First-principles data

ordered Cd0.2Zn0.8Se (I-4m2, no. 119), in the PbZn4Se5 lattice by PBEsol → calculated band gap 0.70 eV; vs experiment: Cd0.2Zn0.8Se (alloy, zincblende, F-43m): band gap = 2.37 eV (film, 300 K, spectroscopic ellipsometry)
InAlBP3 (Imm2, no. 44) by MACE-MPA-0 (machine-learned potential) → bulk modulus 83 GPa
Mo3Cr2 (P4/mmm, no. 123), -1.2% uniaxial strain parallel to [001] by PET-OMat-S (machine-learned potential) → volume 14.1 Å³/atom
BaAl2NbO6 (I-42m, no. 121), under 4 GPa by r2SCAN → change in volume -1.971 %
MgZnHg4S2Se4 (Cm, no. 8) by PET-OMat-S (machine-learned potential) → bulk modulus 47 GPa
LiHf2Cl6 (P-31m, no. 162), under 1 GPa by HISS → volume 21.0 Å³/atom
Ru3CuGa4 (R-3m, no. 166), under 8 GPa by r2SCAN → volume 12.9 Å³/atom
Nb8Sn3AuC4 (Imm2), at 3 GPa by SG4 → density of states within about 0.4 eV of the Fermi level 0.500 states/eV per atom
Mn2FeAs (F-43m, no. 216), -1% uniaxial strain parallel to [111] by PBEsol → net magnetic moment 0.75 μB/atom
α-Ta2C (P-3m1), -4.5% biaxial strain in the (10-10) plane by PBEsol → density of states within about 0.2 eV of the Fermi level 0.261 states/eV per atom, energy relative to the unstrained cell 101.3 meV/atom, mean in-plane stress, positive in tension -27.88 GPa
PbSnO2 (Pmmn, no. 59) by r2SCAN+rVV10 → formation energy -1.13 eV/atom
MnPdPtO6 (P-31c, no. 163), ferromagnetically ordered by HSE06 → largest spin moment on one atom 3.052 μB
CuGa4MnSe8 (R3m, no. 160), +4.5% (0001) biaxial strain, out-of-plane dimension fixed by PBEsol → density of states within about 0.4 eV of the Fermi level 0.268 states/eV per atom, spin polarisation near the Fermi level 13.77 %, largest spin moment on one atom 3.615 μB, energy relative to the unstrained cell 39.10 meV/atom, mean in-plane stress, positive in tension 6.038 GPa
Ti3S5Te (P31m, no. 157), in the Hf3S5Te lattice by HSE06+D3(BJ) → calculated smallest direct gap 1.086 eV
Mn2CrPd6 (Fmmm, no. 69) by PBEsol → volume 14.3 Å³/atom
C4Cl3CoO4Si (R3, no. 146), under 3 GPa by r2SCAN+D3(BJ) (remark: doubtful) → hole mass (harmonic mean over directions) 6.519 m_e